Measurements on Cr6ScGe6 (P6/mmm) find a = 5.102, c = 8.229 Å (HfFe6Ge6 type). We ran DFT-PBE on Cr₆ScGe₆ (P6/mmm) and found that its lattice constant a is 5.056 Å and its lattice constant c is 8.276 Å.
Experiment gives Na4TeO5 (P-1) a = 5.563, b = 5.714, c = 8.462 Å (on the paper's own axes). We ran DFT-PBEsol on Na₄TeO₅ (P1̄) and found that its lattice constant a is 5.706 Å, its lattice constant b is 5.739 Å, its lattice constant c is 8.534 Å, its density is 4.028 g/cm³, its mean distance to the nearest neighbour is 2.094 Å and its shortest distance from O to its first shell of neighbours is 1.911 Å.
When Ni₂Co₅Fe₇ (P2/m) (+2% biaxial strain in the (001) plane) is calculated with DFT-PBEsol, the lattice constant a is 6.499 Å, the lattice constant b is 2.853 Å, the lattice constant c is 8.462 Å, the density is 8.531 g/cm³, the mean distance to the nearest neighbour is 2.419 Å and the shortest distance from Co to its first shell of neighbours is 2.391 Å.
When WTaZrC₃ (P3̄m1) (-0.8% uniaxial strain along [1-100]) is calculated with DFT-PBEsol, the lattice constant a is 3.147 Å, the lattice constant c is 15.53 Å, the density is 12.21 g/cm³, the mean distance to the nearest neighbour is 2.214 Å, the shortest distance from Ta to its first shell of neighbours is 2.216 Å and the longest distance from Ta to its first shell of neighbours is 2.232 Å.
We ran DFT-PBE on Sn₂Zn₂Au (Ccc2) (+0.75% uniaxial strain along [010]) and found that its lattice constant a is 6.065 Å, its lattice constant b is 11.99 Å, its lattice constant c is 6.082 Å, its density is 8.490 g/cm³, its mean distance to the nearest neighbour is 2.746 Å and its shortest distance from Au to its first shell of neighbours is 2.709 Å.
We ran DFT-r2SCAN on HfSnSi₂O₈ (Imm2) (+1.6% biaxial strain in the (001) plane) and found that its lattice constant a is 6.446 Å, its lattice constant b is 6.511 Å, its lattice constant c is 5.885 Å, its density is 6.472 g/cm³, its mean distance to the nearest neighbour is 1.812 Å and its shortest distance from Hf to its first shell of neighbours is 2.045 Å.
We ran DFT-PBEsol on TaZrHf₆N₈ (Fmm2) (+2% biaxial strain in the (100) plane) and found that its lattice constant a is 6.148 Å, its lattice constant b is 11.00 Å, its lattice constant c is 10.97 Å, its density is 13.03 g/cm³, its mean distance to the nearest neighbour is 2.241 Å and its shortest distance from N to its first shell of neighbours is 2.221 Å.
We ran DFT-PBEsol on NiPdCo₆ (Pm) (-1.5% biaxial strain in the (001) plane) and found that its lattice constant a is 4.268 Å, its lattice constant b is 2.463 Å, its lattice constant c is 8.303 Å, its density is 10.01 g/cm³, its mean distance to the nearest neighbour is 2.430 Å and its shortest distance from Co to its first shell of neighbours is 2.408 Å.